Computed values

| Compound | Method | Atomic volume [Å³/atom] | expt. |
|---|---|---|---|
| rock-salt LaAs | MACE-MPA-0 (machine-learned potential) | 29.8 | volume = 28.72 Å³/atom (diffraction) |